Mg3BiN (space group Pm-3m)
functional: r2SCAN shifted to the HSE06 gap
linear absorption coefficient (direct transitions, 589 nm): 12 per μm
ideal solar cell efficiency for a 0.5 μm thick absorber with direct absorption only: 26.0 %

AgZr3O (space group Pm-3m, cubic)
functional: DFT (r2SCAN)
Zr local moment: 0.05 μB

ZrFeSr2O6 (space group Fm-3m, cubic)
functional: r2SCAN+U
free-carrier plasma energy without interband screening: 2.63 eV
position of the lowest plasmon resonance: 1.40 eV
transparency window width above the plasmon energy: 0.35 eV
solar absorptance of an opaque sample: 69 %
daylight transmittance of a 10 nm film: 91 %
absorptive part ε_2 of the interband dielectric function averaged from 800 to 2500 nm: 4.7

LaCo2Si (space group Cmcm)
functional: DFT (r2SCAN)
bulk resistivity times mean free path along the axis where the product is largest: 39.3 ×10⁻¹⁶ Ω m²
transport spin polarization: -16 %

MoV2Se6 (space group C2/m, monoclinic)
functional: r2SCAN+SOC
orbital moment per V atom for M ∥ [0.68 0 1]: -0.008 μB
V orbital moment for magnetization along the b axis: -0.008 μB

CaRhBi (space group Pnma)
functional: DFT (r2SCAN)
free-carrier plasma energy without interband screening: 3.49 eV
lowest unscreened intraband plasma energy over electric-field directions: 3.06 eV
position of the lowest plasmon resonance: 12.73 eV
solar absorptance of an opaque sample: 48 %
daylight transmittance of a 10 nm film: 44 %
spectral extent of optical hyperbolicity: 0.00 eV

Co2CaAs2 (space group P4/nmm, tetragonal)
functional: DFT (r2SCAN)
plasma frequency: 2.94 eV
rms band velocity at the Fermi level: 3.42 ×10⁵ m/s
interconnect figure of merit ρλ: 22.4 ×10⁻¹⁶ Ω m²
lowest plasma frequency ω_p: 1.88 eV
maximum plasma frequency: 3.35 eV
best-axis ρλ: 18.0 ×10⁻¹⁶ Ω m²
observed: Co2CaAs2 (I4/mmm): plasma energy 3.22 eV (single crystal, in the basal plane, 300 K, ab-plane reflectance)

ZrMgK2Se4 (space group P2/m, monoclinic)
functional: r2SCAN+rVV10
3p orbital population per K atom (occupied states): 6.0
occupied K 3p band center relative to the valence band maximum: -13.51 eV
4d orbital population per Zr atom (occupied states): 2.6
4p orbital population per Se atom (occupied states): 5.0
occupied Se 4p band center relative to the valence band maximum: -1.90 eV

SnNi2SrSb (space group P4/nmm, tetragonal)
functional: DFT (r2SCAN)
Ni–Sb nearest-neighbor distance: 2.56 Å
Ni–Sn nearest-neighbor distance: 2.60 Å
Sr–Ni nearest-neighbor distance: 3.35 Å

AuCo2FeN (space group P4/mmm, tetragonal)
functional: DFT (r2SCAN)
stiffness coefficient c11: 364 GPa
stiffness coefficient c12: 156 GPa
stiffness coefficient c13: 126 GPa
stiffness coefficient c33: 320 GPa
stiffness coefficient c44: 70.7 GPa
stiffness coefficient c66: 80.0 GPa

CuLa3O2S3 (space group Pnma, orthorhombic)
functional: DFT (r2SCAN)
average QTAIM atomic volume of La: 19.5 Å^3
average QTAIM atomic volume of Cu: 13.0 Å^3
average QTAIM atomic volume of O: 13.2 Å^3
average QTAIM atomic volume of S: 25.4 Å^3

Pb6WO12B2 (space group Cmcm, orthorhombic)
functional: r2SCAN+rVV10
average QTAIM charge of Pb: 1.38 e
average QTAIM charge of W: 2.89 e
average QTAIM charge of B: 2.40 e
average QTAIM charge of O: -1.33 e